| Compound | Space group | Case | measured | Functional | Remark | net magnetic moment μ [μ_B/atom] |
|---|---|---|---|---|---|---|
| tetragonal Fe2MnNi3 | P4/mmm | (101) facet, film 7.2 angstroms in thickness | - | HSE06 hybrid DFT | - | 2.06 |
| trigonal Li2N2U | P-3m1 | (11-20) facet, film 6.9 angstroms in thickness | - | DFT-LDA | - | 0.33 |
| CoCr3 | - | film with its surfaces parallel to the (001) planes, ~8 Å thick ({110} of the parent cubic lattice), outermost Co replaced by Cu | - | vdW-DF2 | doubtful | 0.61 |
| orthorhombic Co3Si | Pmmn | (100) facet, film 5.9 angstroms in thickness | - | r2SCAN+rVV10 | - | 1.15 |
| rhombohedral CoIr | R-3m | (10-11) facet, film 6.8 angstroms in thickness | - | DFT (PBEsol) | - | 0.85 |
| monoclinic AgCrSrTe3 | P21/m | (010) facet, film 6.3 angstroms in thickness | - | HSE06 hybrid DFT | - | 0.50 |
| orthorhombic MnMoNiPt | Pmmm | - | - | DFT (PBEsol) | doubtful | 0.27 |
| RhW | - | film with its surfaces parallel to the (110) planes, ~8 Å thick ({100} of the parent cubic lattice), outermost Rh replaced by Co | - | r2SCAN meta-GGA | - | 0.31 |
| orthorhombic B4Co2Fe | Immm | - | - | DFT (PBEsol) | - | 0.23 |
| trigonal Br6CsMnSc | P312 | (11-20) facet, film 13.6 angstroms in thickness | - | r2SCAN meta-GGA | - | 0.56 |
| AgMgZr | - | film with its surfaces parallel to the (110) planes, ≈12-Å-thick layer with the outermost Ag substituted by Cu, indices in the ordered crystal's lattice basis | - | HSE06 hybrid DFT | - | 0.10 |
| hexagonal cobalt (Co) | P6/mmm | - | Co (P63/mmc): saturation moment per atom = 1.72 μB (bulk) | HISS | doubtful: the cells may be in different spin or electronic states, so their differences needn't come from the stated change | 1.90 |
| cubic Co2GaTa | Fm-3m | - | - | DFT (PBEsol) | - | 0.49 |
| tetragonal Ir2Si2U | P4/nmm | (100) facet, film 4.1 angstroms in thickness | - | rVV10 | not the ground state | 0.39 |
| tetragonal FMnRaSb | P4/nmm | - | - | HSE03 | not the ground state | 1.23 |
| tetragonal Co3Fe4 | I4/mmm | (100) facet, film 5.6 angstroms in thickness | - | HSE06 hybrid DFT | doubtful: the cells may be in different spin or electronic states, so their differences needn't come from the stated change | 2.64 |
| MnRu2As | Fm-3m | (110) surface, 4.2 Å film | - | DFT (PBEsol) | - | 0.75 |
| monoclinic S2Se4Sn2V | Cm | two-dimensional crystal, N = 2 layers | - | HSE06+D3(BJ) | - | 0.11 |
| tetragonal Hf5Mn4Ru | P4/mmm | (110) facet, film 6.7 angstroms in thickness | - | r2SCAN meta-GGA | - | 1.00 |
| hexagonal Cu4Ge2Mn3 | P-62m | (10-10) facet, film 17.9 angstroms in thickness | - | DFT (PBEsol) | - | 1.06 |
| Sc2FeAl4Ge2 | I4/mmm | (100) surface, 8.0 Å film | - | r2SCAN meta-GGA | doubtful | 0.13 |
| tetragonal CoNi4Sc5 | P4/mmm | (110) facet, film 8.8 angstroms in thickness | - | DFT (PBEsol) | - | 0.00 |
| monoclinic Co4Ir4RhTi3 | P2/m | - | - | mBEEF | - | 0.58 |
| tetragonal EuGe3Ni | I4mm | - | saturation moment per atom = 1.4 μB (BaNiSn3-type tetragonal, single crystal, in a saturating field, 1.8 K, single-crystal magnetisation) | r2SCAN meta-GGA | - | 1.36 |
| tetragonal CuFe2MnTe4 | P-42m | - | - | AM05 | not the ground state | 0.75 |
| tetragonal Co3Fe3Pd | I4mm | - | - | BEEF-vdW | - | 1.92 |
| tetragonal Cl4Cs2I2Ir | I4/mmm | - | - | SCAN+rVV10 | - | 0.11 |
| manganese tetraboride (MnB4) | - | film with its surfaces parallel to the (010) planes, roughly 11 Å in thickness, outermost B sites occupied by Al | - | DFT (PBEsol) | doubtful | 0.01 |
| D019 Fe3Ga | - | (10-10) facet, film 13.2 angstroms in thickness | - | r2SCAN meta-GGA | - | 1.83 |
| monoclinic BaCrCuS2Te | P21/m | - | - | r2SCAN meta-GGA | - | 0.50 |
| monoclinic Co2Ir3Ru2 | C2/m | (100) facet, film 4.3 angstroms in thickness | - | vdW-DF2 | - | 0.60 |
| IrMnTi4 | - | film with its surfaces parallel to the (110) planes, slab thickness of about 8 Å | - | DFT (PBEsol) | - | 0.00 |